First-principles data

MACE-MPA-0 (machine-learned potential) predicts that Ta₂Nb₂C₃Si in R3m, no. 160 has a shear modulus (Hill average) of 95.20 GPa, a Young's modulus (Hill average) of 251.8 GPa, an elastic constant C11 of 412.4 GPa, an elastic constant C12 of 163.1 GPa, an elastic constant C13 of 172.8 GPa and an elastic constant C33 of 307.4 GPa. r2SCAN predicts that YScAl₄N₆ in Cm, no. 8 (+1.5% biaxial strain parallel to (001), zero out-of-plane strain) has a hole mass (harmonic mean over directions) of 0.497 m_e, an energy relative to the unstrained cell of 6.809 meV/atom and a mean in-plane stress, positive in tension of 7.264 GPa. MACE-MPA-0 (machine-learned potential) gives La₂GaAlO₆ in R-3, no. 148 a volume of 11.6 Å³/atom. LDA gives NaBiS₂ (sodium bismuth sulfide) in I4₁/amd, no. 141 a calculated band gap of 0.69 eV. Experimentally, NaBiS2 (alloy, Fm-3m) has a band gap of 1.4 eV (nanostructure, optical absorption). PBEsol predicts that InGaO₃ in R3c, no. 161 has a lattice constant a of 5.261 Å, a lattice constant c of 13.80 Å, a density of 7.003 g/cm³, a mean distance to the nearest neighbour of 1.978 Å, a shortest distance from In to its first shell of neighbours of 2.114 Å and a longest distance from In to its first shell of neighbours of 2.250 Å. rVV10 gives B₂NAs in P-3m1, no. 164 a density of states within about 0.2 eV of the Fermi level of 0.100 states/eV per atom. TPSS predicts that Sc₂In₂GaN₅ in R3m, no. 160 (+0.75% biaxial strain parallel to (0001)) (remark: doubtful) has an electron effective mass of 0.50 m_e. PBEsol predicts that CsCl-type ZrRu (5 GPa) (remark: without LO-TO splitting) has a highest zone-center phonon of 202 cm-1. PBE predicts that GeSi5N8 in Pm (+1.6% uniaxial strain along [100], other dimensions held) has a uniaxial stress, positive in tension of 5.765 GPa. PBE gives Li₄NbO₄ in I4/m, no. 87 a density of states within about 0.2 eV of the Fermi level of 0.031 states/eV per atom. non-SCC DFTB (tight binding) gives stishovite (SiO2) in P42/mnm (-1.2% uniaxial strain along [110]) a volume of 7.4 Å³/atom. Experiment gives unstrained SiO2 (P42/mnm) a volume of 7.75 Å³/atom (diffraction). PBE+rVV10L predicts that Na₂AuScF₆ in Fm-3m, no. 225 (remark: doubtful) has a hole mass (harmonic mean over directions) of 2.067 m_e. PET-OMAD-S+D3(BJ) (machine-learned potential) gives ε-indium monoselenide (remark: without LO-TO splitting) a highest zone-center phonon of 229 cm-1. When it is measured, the highest zone-centre phonon is 226 cm⁻¹ (Raman scattering). PBE gives FeSbAs in Pmn2₁, no. 31 (-1% biaxial strain parallel to (001)) (remark: without LO-TO splitting) a highest zone-center phonon of 306 cm-1. WC predicts that Bi₃Pb in Cm, no. 8 has a density of states within about 0.2 eV of the Fermi level of 0.659 states/eV per atom. HSE03 predicts that LaLuO3 in P3m1 has a calculated smallest direct gap of 5.071 eV. Measurements on LaLuO3 (Pnma) find an optical gap of 5.6 eV (at an unstated temperature, on a single crystal).